Simulation summary

| formula | space group | case | method | result | experiment |
|---|---|---|---|---|---|
| ordered Cs1.5Rb0.25K0.25CuP | Cm, monoclinic | - | r2SCAN | CBM effective mass 0.38 m_e | - |
| MoRu12 | Im-3 | -0.75% biaxial strain in the (001) plane | PET-OMat-S (machine-learned potential) | energy relative to the unstrained structure 2.358 meV atom⁻¹; mean in-plane stress σ∥ (positive = tensile) -3.573 GPa | - |
| Bi2InMgPd8Mn4 | C2/m, monoclinic | - | PBEsol | a 15.14 Å; b 4.476 Å; unit-cell parameter c 7.787 Å; ρ_calc 10.40 g/cc; average nearest-neighbor distance 2.679 Å; angle β between the conventional lattice vectors a and c 99.65 ° | - |
| PdRuVSi3 | Pmm2, orthorhombic | - | r2SCAN+rVV10 | D(E) averaged from about 0.2 eV below to about 0.2 eV above EF 0.449 states/eV per atom | - |
| V4CrTe4 | I4/m | - | BLYP | computed Eg (direct) 0.424 eV | - |
| Sb2Se2S | R3m, rhombohedral | - | HSE06 | computed bandgap energy 0.54 eV | Sb2Se2S (alloy, Pnma): band gap = 1.25 eV (nanostructure, optical absorption) |
| Ba2WTiO6 | Fm-3m | on the lattice of Sr2WTiO6 | HISS | D(E) averaged from about 0.2 eV below to about 0.2 eV above EF 0.232 states/eV per atom | - |
| GaCu2Ba | R-3m, rhombohedral | - | r2SCAN | formation enthalpy -0.25 eV per atom | - |